Calculated properties

Formula & Symmetry & experiment & Method & V/N [Å3/atom] \\
\hline
ZnEu2Ge2OS6 & P-42_1m & - & rVV10 & 22.8 \\
PbSiO3 & P2/c & volume 14.93 Å³/atom (diffraction) & r2SCAN+rVV10 & 14.6 \\
ZrSeS & P3m1 & - & BEEF-vdW & 26.4 \\
C14 Fe2Nb & - & - & DFT-PBEsol & 12.4 \\
rock-salt EuS & Fm-3m & volume 26.58 Å³/atom (diffraction) & PBE0 & 26.6 \\
Hg3Se2Br2 & C2/m & volume 28.79 Å³/atom (diffraction) & BEEF-vdW & 32.9 \\
MgCaSi & Pnma & volume 22.68 Å³/atom (100 K, diffraction) & revPBE+D3 & 21.6 \\
orthorhombic perovskite ScNdO3 & - & volume 12.91 Å³/atom (diffraction) & DFT-PBEsol & 12.8 \\